At the DFT-PBEsol level, Pd4Mn5 intermetallic (space group #71) (remark: not the ground state) shows a bulk modulus of 124 GPa.

At the DFT (LDA) level, NiPd2Co intermetallic (space group #139) shows a bulk modulus of 235 GPa.

At the DFT-PBEsol level, MgHg3STe3 (space group #25) (remark: doubtful: differences from other cells or methods may come from unequal k-meshes, smearings or other settings) shows a bulk modulus of 43 GPa.

According to SevenNet-l3i5 (machine-learned potential), the vanadium nickel silicide VNiSi (space group #189) (remark: not the ground state) has a bulk modulus of 210 GPa.

At the PET-OMat-S (machine-learned potential) level, Mg3NiAu2 intermetallic (space group #123) shows a bulk modulus of 82 GPa.

At the PET-OMat-S (machine-learned potential) level, Al2IrCrO8 (space group Cmmm) shows a bulk modulus of 206 GPa.

According to DFT (r2SCAN), W5Al (space group C2/m) has a bulk modulus of 269 GPa.

According to PET-OMAD-S (machine-learned potential), the molybdenum zinc carbide Mo2ZnC (space group #166) has a bulk modulus of 172 GPa.

At the MACE-MPA-0 (machine-learned potential) level, NdRh2Cd intermetallic (space group #51) shows a bulk modulus of 67 GPa.

According to DFT-PBEsol, Ba2LiO2F (space group #166) has a bulk modulus of 51 GPa.

At the PET-OMAD-S (machine-learned potential) level, the strontium ruthenium selenide SrRu2Se6 (space group #162) shows a bulk modulus of 78 GPa.

At the MACE-MPA-0 (machine-learned potential) level, the titanium cobalt platinum silicide Ti2CoPt2Si4 (space group #164) shows a bulk modulus of 170 GPa.

At the EAM (force field) level, Co4AgFe intermetallic (space group #25) shows a bulk modulus of 146 GPa.

At the DFT-PBEsol level, the vanadium ruthenium germanide V5RuGe2 (space group #115) shows a bulk modulus of 221 GPa.

At the DFT-PBEsol level, FeCo8 intermetallic (space group #139) shows a bulk modulus of 239 GPa.

According to hybrid DFT (HSE06), WN (space group Pnma) has a bulk modulus of 393 GPa. As measured, WN (P-6m2) has a bulk modulus of 383 GPa.

At the PET-OMAD-S (machine-learned potential) level, PtPdTe3Se (space group #156) shows a bulk modulus of 68 GPa.

According to DFT-PBEsol, Li2Lu2Pd2SiGe (space group #160) has a bulk modulus of 107 GPa.

At the CHGNet 0.3.0 (machine-learned potential) level, PbNbNO2 (space group #123) shows a bulk modulus of 173 GPa.

According to PET-OMat-S (machine-learned potential), the lanthanum iron iridium silicide LaFeIrSi2 (space group #22) (F222 order) has a bulk modulus of 127 GPa.

At the hybrid DFT (HSE06) level, the magnesium aluminum oxide Mg3Al2O6 (space group #160) shows a bulk modulus of 169 GPa.

At the DFT-PBEsol level, Mg2AuAlTe4 (space group I-42m) (on the lattice of Mg2AgAlTe4) shows a bulk modulus of 44 GPa.

According to DFT (r2SCAN), ordered ScTe0.5S0.5 (space group #123) (on the lattice of Sc2TeSe) has a bulk modulus of 64 GPa.

At the EAM (force field) level, Ta4W5 intermetallic (space group #139) shows a bulk modulus of 251 GPa.

According to DFT (r2SCAN), GdAu2Mg (space group Fm-3m) (on the lattice of GdAu2Li) has a bulk modulus of 99 GPa.

At the DFT (r2SCAN) level, Fe2Ni9Pb intermetallic (space group #123) (on the lattice of Fe2Ni9Ge) shows a bulk modulus of 262 GPa.

According to DFT (r2SCAN), Mn3Co intermetallic (space group #194) (at 2 GPa) has a bulk modulus of 314 GPa.

At the SevenNet-l3i5 (machine-learned potential) level, the silver gold selenide Ag3AuSe2 (space group #155) shows a bulk modulus of 50 GPa.

According to rVV10, AuSnBi intermetallic (space group #216) has a bulk modulus of 60 GPa.

According to SevenNet-0 (machine-learned potential), Sc3VIr4 intermetallic (space group #166) has a bulk modulus of 177 GPa.

At the PET-MAD-S 1.6 (machine-learned potential) level, Ga2Al2N3P (space group #160) shows a bulk modulus of 160 GPa.

At the DFT (r2SCAN) level, the rubidium aluminum phosphide RbAlP (space group #12) shows a bulk modulus of 32 GPa.